First-principles data

- zirconium technetium gallium boride (Zr₃Tc₂Ga₃B) in P6₃/mcm, No. 193, (213̄0) surface plane: r2SCAN vacuum work function 4.25 eV
- GeO₂Sn in P1̄, No. 2: vdW-DF3-opt2 ρ 5.16 g/cc, decomposition energy ΔE_d (compound minus competing phases) 35 meV atom⁻¹
- excess hole in strained corundum-type Al₂O₃ (ε = −2%, −2%): HSE with exact exchange tuned to Koopmans' condition for each design carrier self-trapping energy (E_st) 0.623 eV, migration energy E_m 0.121 eV, optical depth of the trap 2.37 eV, energy remaining after the hole is removed 0.000 eV
- magnesium beryllium nitride (MgBe₂N₂) in P3̄m1, No. 164, (101̄1) surface plane: r2SCAN+rVV10 E_surf 1.43 J/m^2
- lanthanum palladium antimonide (LaPdSb) in P6₃mc, No. 186: r2SCAN+rVV10 computed VBM–CBM gap 0.00 eV
- AlFO in Pmn2₁, No. 31: r2SCAN average volume per atom 9.3 A^3/atom
- BSe in R3m, No. 160: r2SCAN+rVV10 computed minimum direct band gap 3.25 eV
- intermetallic SrLa₃Ga₄Al₂ in Amm2, No. 38: r2SCAN formation energy per atom -0.64 eV atom⁻¹
- lithium zinc beryllium oxide (Li₄ZnBeO₄) in I222, No. 23: r2SCAN ρ 3.12 g/cc, atomization energy per atom 4.33 eV atom⁻¹
- thallium aluminum fluoride (Tl₂AlF₅) in P4/mmm, No. 123: r2SCAN formation energy per atom -2.92 eV atom⁻¹
- yttrium osmium boride (YOs₂B₂) in Fddd, No. 70, (111) surface plane: r2SCAN N adsorption energy with the functional used in this calculation -1.33 eV
- intermetallic Rh₂TiAl in Fm3̄m, No. 225: r2SCAN net magnetic moment μ 0.00 μB per atom
- intermetallic Cs₂Ba₂Au₇Sn₂ in R3̄m, No. 166: PBE average volume per atom 31.5 A^3/atom
- Mg2In in Cmcm, (001) surface: r2SCAN vacuum work function 3.63 eV
- Pt5SiSb2 in I4/mcm, (211) surface: r2SCAN E_surf 0.25 J/m^2
- radium scandium oxide (Ra₂Sc₂O₅) in Ima2, No. 46: r2SCAN formation energy per atom -3.31 eV atom⁻¹
- 5 µm thick 2H-BP layer with a doping concentration of 1 × 10¹⁷ cm⁻³: PBEsol formation enthalpy from the binaries 7.2 meV atom⁻¹
- ITeY in Pmmn, No. 59: rev-vdW-DF2 average volume per atom 37.7 A^3/atom
- intermetallic CrBe in P4/mmm, No. 123, (110) surface plane, no spin: PBE E_surf 2.48 J/m^2
- O₈S₂Si in P3̄, No. 147, scheme: MBD, parts: layers: HSE06+TS (on r2SCAN+D4's structures) HSE06 exfoliation energy E_exf with TS dispersion correction 11.3 meV/Å^2
- scotlandite (O₃PbS): r2SCAN+rVV10 ρ 6.61 g/cc, decomposition energy ΔE_d (compound minus competing phases) 97 meV atom⁻¹ [experimental value: density = 6.37 g/cm³ (scotlandite)]
- cesium barium silicide (CsBa₃Si₄) in P2₁/m, No. 11, (001) surface plane: PBE E_surf 0.08 J/m^2
- B₂BaHRh₂ in I4/mmm, No. 139, (001) surface plane, another cut: r2SCAN (remark: perhaps lowered by a distortion) E_surf 0.54 J/m^2
- lithium copper niobium sulfide (LiCuNb₂S₄) in R3̄m, No. 166: r2SCAN average volume per atom 16.9 A^3/atom
- iron telluride (FeTe₂) in Pa3̄, No. 205, (100) surface plane, another cut: r2SCAN+rVV10 vacuum work function 4.92 eV
- GaAs with Be impurities at 10^17.05 cm⁻³, grown at 725 °C under conditions corresponding to 0 on a scale from anion-poor (0) to anion-rich (1): VASP (PBEsol with hybrid band edges) log₁₀ of the hole density in cm⁻³ 17.03, compensating charge density (log10 of the value in cm⁻³) 12.23, supersaturation in energy terms -0.797 eV
- lead sulfide (PbS₂) in R3̄m, No. 166: r2SCAN+rVV10 net magnetic moment μ 0.00 μB per atom
- anatase O₂Ti, (101) surface plane: r2SCAN+rVV10 semi-local DFT ionization potential (IP) 7.59 eV, E_vac − E_CBM (semilocal DFT) 5.08 eV [experimental value: ionisation energy = 8.07 eV ((101) face, photoelectron spectroscopy); O2Ti (anatase, I41/amd): electron affinity = 4.1 eV (conduction band minimum relative to vacuum)]
- BiCu3S3 in P212121: r2SCAN+rVV10 net magnetic moment μ 0.00 μB per atom
- Lu2YPt in Pnma: BEEF-vdW ρ 9.92 g/cc, DOS at the Fermi level 1.32 per eV per atom
- Ra3MgS3Br2 in P63/mcm: r2SCAN formation energy per atom -2.14 eV atom⁻¹
- Cs2Ru3Rh3P5 in I-4m2: r2SCAN+rVV10 average volume per atom 20.2 A^3/atom